First-principles data

Crystal	Symmetry	System	Method	Remark	Result	observed
MoBr$_3$	#59	-	LDA	-	unit-cell parameter a 5.540 angstrom; lattice parameter b 11.293 angstrom; c 6.569 angstrom	a = 6.077, b = 11.442, c = 6.605 Å (298 K, diffraction, on the paper's own axes)
Tl2SeO4	Pnma	-	HSEsol	it relaxed far from the starting structure	calculated minimum direct band gap 4.56 eV	-
BaNd$_2$ZnO$_5$	#140	-	LDA	-	clamped-ion dielectric permittivity ε(∞) 4.87	-
rhombohedral BiI3	R-3	-	PBE+D3	-	E$_f$ -0.45 eV per atom	formation enthalpy = -0.3902 eV/atom (trigonal, D0_5 type, 298.15 K)
La$_3$CuO$_2$S$_3$	#62	r2SCAN-optimized structure	DD-RSH-CAM with spin-orbit coupling	-	calculated energy band gap 2.15 eV	-
wurtzite ZnO	#186	-	r2SCANh	without LO-TO splitting	maximum zone-center phonon frequency (no LO-TO splitting) 556 cm^-1	highest zone-centre phonon = 551.7 cm⁻¹ (single crystal, 10 K, inelastic neutron scattering)
ZrSe3	P21/m	-	r²SCAN	-	volume 25.0 A^3/atom	volume = 23.89 Å³/atom (diffraction)
spinel Sn$_3$N$_4$	#227	-	r2SCAN+D3	-	polycrystalline shear modulus G 108 GPa; isotropic Young's modulus 274 GPa; Poisson coefficient ν in the isotropic approximation 0.263; elastic stiffness constant C$_{11}$ 288 GPa; elastic stiffness constant C$_{12}$ 145 GPa; elastic stiffness constant C$_{13}$ 145 GPa	shear modulus = 64 GPa (γ, spinel, nanoindentation)